Calculated properties

compound, symmetry, functional, remark, result, observed
zeta-Fe2N-type divanadium carbide, -, r2SCAN, -, crystal cohesive energy 6.20 eV per atom, -
orthorhombic perovskite sodium manganese trifluoride, -, PBE0, -, compression modulus 64 GPa, -
pyrite-type ruthenium disulfide, #205, r2SCAN, -, volume 14.9 Å³ per atom, volume 14.72 Å³/atom (diffraction)
tetragonal Cr₅Si₃, #140, AM05, -, cell parameter a 8.976 Å; cell length c 4.522 Å, "a = 9.17, c = 4.636 Å (tetragonal, X-ray diffraction)"
rhombohedral bismuth telluride, -, PBE0, -, elastic constant C33 13.2 GPa; elastic constant C44 5.2 GPa; elastic constant C66 22.0 GPa, "C33 47.68 GPa (single crystal, 300 K), C44 27.4 GPa (at room temperature, on a single crystal), C66 23.35 GPa (single crystal, 300 K, sound velocity)"
TaPt3, P21/m, revPBE, -, volume 16.1 Å³ per atom, volume 15.35 Å³/atom (diffraction)
green phase BaYb₂CuO₅, -, r2SCAN+U, -, formation energy from the elements -2.84 eV per atom, -
Ba3MgTa2O9, P-3m1, rev-vdW-DF2, -, cell parameter a 5.785 Å; cell length c 7.109 Å, "a = 5.782, c = 7.067 Å (trigonal)"
sanmartinite (zinc tungstate), -, HSE06, -, formation energy from the elements -1.96 eV per atom, "formation enthalpy -1231 kJ/mol (298 K, Kubaschewski's thermochemical tables)"
antifluorite Mg2Sn, Fm-3m, B3LYP, -, compression modulus 43 GPa, "bulk modulus 41.3 GPa (single crystal, from measured single-crystal elastic constants)"
L12 Fe3Pt, Pm-3m, OFR2, -, volume 12.7 Å³ per atom, volume 12.97 Å³/atom (diffraction)
zinc-blende CuCl, F-43m, PBE0, "of the electrons alone, at long wavelengths", refraction index 1.91; refractive index anisotropy (Δn) 0.000, refractive index 1.93 (visible light)
L12 ScAl3, Pm-3m, HSEsol, -, cell parameter a 4.067 Å, "a = 4.103 Å (L12 ordered cubic, 300 K)"
zinc blende aluminum arsenide, #216, r2SCAN0, -, compression modulus 80 GPa, bulk modulus 74 GPa (X-ray diffraction in a diamond anvil cell)
beta-silver telluride, #14, r2SCAN0, -, formation energy from the elements -0.20 eV per atom, formation enthalpy -36 kJ/mol (298.15 K)
NaCl-type dysprosium arsenide, -, r2SCAN0, 4f levels left out, computed bandgap energy 0.00 eV, -